Q: What does DFT-PBE give for P substituting for Se in a sheet of GeSe (1 in 18)?
A: The work function is 4.7 eV.

Task: estimate the DFT-PBE result for neutral Hf on the Sn site in HfSnS4 (Imma, #74) (relative to the pure elements, supercell of 24 atoms).
Answer: defect formation energy -3.8 eV

Q: What does DFT-PBEsol give for substitutional N on the O site (next to 1 Ge and 2 Si) in ordered Ge0.5Si0.5O2 (Cmmm, #65) (1 in every 16 substituted)?
A: The substitution energy is 4.5 eV.

Q: What does rev-vdW-DF2 give for Ge2Bi3SbTe8 (Pm, #6)?
A: The mean spacing of the layers is 13.79 Å.

Task: estimate the DFT (LDA) result for the ordered Sn0.5Ge0.5 (0001) surface (R-3m, #166) (slab thickness 7.2 Å, H-passivated).
Answer: ionization energy 4.7 eV

Q: What does DFT-PBE give for In2Sc2Cd2O7N (R3m, #160) (large pair separation)?
A: The net spin moment of the cell is 2 μB and the largest spin moment on one atom is 0.592 μB.

Q: What does DFT-PBEsol give for ordered MnS0.5Se0.5 (P3m1, #156) (remark: not the ground state)?
A: The lattice constant a is 4.031 Å, the lattice constant c is 6.533 Å, the density is 3.990 g/cm³, the mean distance to the nearest neighbour is 2.429 Å and the shortest distance between two atoms is 2.395 Å.

Q: What does optB88-vdW give for SnGeTe3 (P21/c, #14) (remark: doubtful: the gap is so narrow that the bands may be inverted)?
A: The mean electron mass is 0.32 m_e.

Q: What does DFT-PBEsol give for ordered Cd0.75Zn0.125Hg0.125Se (P1, #1)?
A: The volume is 28 Å³/atom.

Q: What does DFT-PBEsol give for the wurtzite AlN (10-10) surface (P63mc, #186) (10.8 Å slab)?
A: The calculated smallest direct gap is 2.703 eV.
As measured, bulk AlN (adamantine, P63mc) has a band gap of 6.2 eV (300 K).

Task: estimate the rigid-ion Morse (force field) result for a (001) slab of cassiterite (SnO2) (8.0 Å slab).
Answer: surface energy 2.6 J/m2

Q: What does PBEsol+U give for substitutional Fe on the Mo site in a sheet of MoS2 (25% Fe doping)?
A: The net spin moment of the cell is 2 μB and the largest spin moment on one atom is 2.903 μB.

Q: What does DFT-PBEsol give for the ordered Sc0.5In0.5N (110) surface (P4/mmm, #123) (6.8 Å slab)?
A: The surface energy is 1.1 J/m2.

Task: estimate the SevenNet-l3i5 (machine-learned potential) result for the neutral Hf self-interstitial in ordered Hf0.5Zr0.25Ti0.25O2 (Pm, #6) (relative to the pure elements, supercell of 24 atoms).
Answer: defect formation energy 1.7 eV

Task: estimate the DFT-PBEsol result for the Al2Cd (100) surface (I4/mmm, #139) (7.6 Å slab) (remark: doubtful: it includes the strain energy of another functional's geometry).
Answer: surface energy 0.8 J/m2

Task: estimate the DFT-PBE result for ordered Zn0.75Cd0.25O (Pm-3m, #221).
Answer: volume 11 Å³/atom

Task: estimate the r2SCAN+rVV10 result for the (101) surface of LiMgN (P42/mmc) (11.5 Å film) (remark: doubtful: it includes the strain energy of another functional's geometry).
Answer: surface energy 1.0 J/m2

Task: estimate the DFT (LDA) result for the CsCl-type NiAl (110) surface (8.0 Å slab).
Answer: work function 4.9 eV
When it is measured, the work function is 4.81 eV (CsCl structure (B2), (110) face, photoemission low-energy cutoff).

Q: What does DFT (r2SCAN) give for CsPbI2Br perovskite (P4/mmm, #123)?
A: The density is 4.681 g/cm³, the mean distance to the nearest neighbour is 3.324 Å, the mean distance from Br to its 2 nearest neighbours is 2.961 Å and the mean distance from I to its 2 nearest neighbours is 3.177 Å.

Q: What does DFT-PBE give for substitutional S on the Br site in KBr (R-3m, #166) (-2.4% biaxial strain in the (111) plane, 1/16 doping)?
A: The net spin moment of the cell is 1 μB and the largest spin moment on one atom is 0.434 μB.

Q: What does PBE+D3(BJ) give for a neutral Mo-site vacancy (site 3 of 4) in ordered MoSSe0.75Te0.25 (P3m1, #156) (simulation box of 36 atoms)?
A: The calculated gap between filled and empty levels is 0.000 eV.

Task: estimate the rSCAN result for the (100) surface of Ga3Al2As5 (Imm2) (8.1 Å film) (remark: doubtful: it includes the strain energy of another functional's geometry).
Answer: surface energy 0.8 J/m2

Task: estimate the DFT-PBE result for Al2AsP (P-4m2).
Answer: density 2.996 g/cm³, mean distance to the nearest neighbour 2.418 Å, mean distance from P to its 4 nearest neighbours 2.403 Å and mean distance from As to its 4 nearest neighbours 2.462 Å

Q: What does DFT-PBEsol give for Zn substituting for Fe (next to 8 Fe) in Fe9Co7 (Pm-3m) (1 in 18)?
A: The density of states within about 0.4 eV of the Fermi level is 0.726 states/eV per atom, the spin polarisation near the Fermi level is -52.53 %, the net spin moment of the cell is 69.41 μB and the largest spin moment on one atom is 2.663 μB.